DFT results

HSE06 gives Sr₂BiI [P4/mmm] (lattice fixed to that of Ca₂BiI) a calculated energy gap of 0.00 eV.
HSE06 gives Pu4BiN3 [Pm-3m] a DOS within ~0.2 eV of EF of 0.586 states/eV per atom, a spin polarisation of the electronic states near the Fermi level of 96.47 % and a highest spin magnetic moment among all atomic sites of 4.776 Bohr magnetons.
r²SCAN gives Fe2CrCSn [P4/mmm] (+2% biaxial strain in the (001) plane) (remark: doubtful) an element-resolved orbital moment for the most magnetic element of 0.050 Bohr magnetons, a strain energy per atom of 10.40 meV/atom and a mean biaxial stress (tension positive) of 6.098 GPa.
rVV10 predicts that HfZr2TiTe8 [P2/m] (at 2 GPa) has a DOS within ~0.4 eV of EF of 0.406 states/eV per atom.
PET-MAD-S 1.6 (machine-learned potential) gives Ga₃PBi₂ [P4/mmm] a frequency of the lowest Γ-point optical mode (negative values denote imaginary frequencies) of -84.39 1/cm.
OFR2 predicts that Pd₄In₃Sn₃ [P2/c] has a DOS within ~0.4 eV of EF of 0.379 states/eV per atom.
r²SCAN+rVV10 gives C10H18Br2N4S2Sn [P-1] (-2.4% uniaxial strain along [010]) (remark: doubtful: the cells may differ in a second way, such as a distortion that only some of them made, so their differences needn't come from the stated change) a mh* (harmonic average over directions) of 3.470 m0.
PBEsol gives Ba2SnGeO6 [P4/mmm] a B0 of 155 GPa.
r²SCAN+rVV10 predicts that Ta2MoTe6 [C2/m] (remark: doubtful) has a DOS within ~0.2 eV of EF of 0.281 states/eV per atom.
PBEsol+DMFT predicts that Sc₂Fe₁₇ [R3̄m] has a largest screened d-shell local moment in the paramagnetic phase of 1.253 Bohr magnetons, a maximum equal-time d-shell moment of 2.168 Bohr magnetons and a quasiparticle mass enhancement factor m*/mb of 2.557.
PET-OMat-S (machine-learned potential) gives PbTi₃O₇ [P2₁/m] (-1.5% uniaxial strain parallel to [010]) a strain energy per atom of 1.794 meV/atom and a stress along the uniaxial loading direction (positive for tension) of -3.045 GPa.
WC predicts that CaYB₂Se₆ [R3̄] (remark: doubtful: it includes the strain energy of another functional's geometry) has a formation energy of -0.74 eV/atom.
PBEsol predicts that CaIn2 [P63/mmc] has a DOS within ~0.2 eV of EF of 0.170 states/eV per atom.
r²SCAN+rVV10 gives Ge₂Ga₂S₅ [P3̄m1] a formation energy of -0.49 eV/atom.
MEAM (force field) gives 4H-Ag (-1% uniaxial strain parallel to [112̄0]) a strain energy per atom of 0.538 meV/atom and a stress along the uniaxial loading direction (positive for tension) of -1.053 GPa.
WC gives β-MoNi₄ a DOS within ~0.2 eV of EF of 1.040 states/eV per atom.
SevenNet-0 (machine-learned potential) predicts that Ta₄V₅ [P3̄m1] (remark: without LO-TO splitting) has a top zone-centre optical mode of 199 1/cm.
SevenNet-l3i5 (machine-learned potential) gives Ba₂AsVN₄ [P4mm] a formation energy of -0.52 eV/atom.
r²SCAN gives hcp Mg [P63/mmc] an average Fermi velocity of 10.50 10⁵ m/s.
PBEsol gives FeCo₈ [I4/mmm] (+0.8% uniaxial strain parallel to [100]) a c-axis lattice parameter of 3.448 angstrom, a volumetric mass density of 9.249 g/cm^3, an average distance from each atom to its closest neighbor of 2.430 angstrom, a minimum first-shell coordination distance d_min of Co of 2.419 angstrom, a first-shell Co bond distance (max.) of 2.518 angstrom and an average Poisson strain of -0.237 %.
PET-OMat-S (machine-learned potential) predicts that Au5Sn [R32] (+3% biaxial strain in the (0001) plane, other dimensions held) has a strain energy per atom of 21.51 meV/atom and a mean biaxial stress (tension positive) of 5.496 GPa.
LAK gives HfNb₃Si₂Ge₂ [Pm] a DOS within ~0.2 eV of EF of 0.500 states/eV per atom.
PBEsol gives NpFe₂Si₂ [I4/mmm] a net magnetic moment μ of 0.54 μB per atom.
PET-OMat-S (machine-learned potential) gives Nb6IrCo [I4/mmm] (remark: without LO-TO splitting) a top zone-centre optical mode of 240 1/cm.
r²SCAN predicts that Zr₃PbC [Cmcm] ((010) in-plane biaxial strain of -1.6%) has a volume of 19.4 Å³/atom.
PET-OMAD-S (machine-learned potential) gives B1 InN a volume of 12.6 Å³/atom. Experiment gives InN (P63mc) a volume of 15.39 Å³/atom (diffraction).
BEEF-vdW predicts that Y₂CoPdC [P4/mmm] ((001) in-plane biaxial strain of +1%) has a volume of 18.3 Å³/atom.
PBEsol predicts that CaNiSn [P4/nmm] (+1% uniaxial strain parallel to [001]) has a volume of 22.0 Å³/atom.
r²SCAN gives Sr₂FeAsO₆ [I4/m] (AFM, alternating (001) planes) a net magnetic moment μ of 0.00 μB per atom.
OFR2 gives L10 PtFe [P4/mmm] (remark: not the ground state) a volume of 13.6 Å³/atom. Experimentally, it has a volume of 13.80 Å³/atom (diffraction).
PBEsol gives K₂CaI₄ [I4/mmm] a formation energy of -1.66 eV/atom.
HSE06 gives Pb3Sn2ZnS6 [C2/m] a calculated smallest valence-to-conduction band gap at the same k-point of 0.741 eV and a mh* (harmonic average over directions) of 0.180 m0.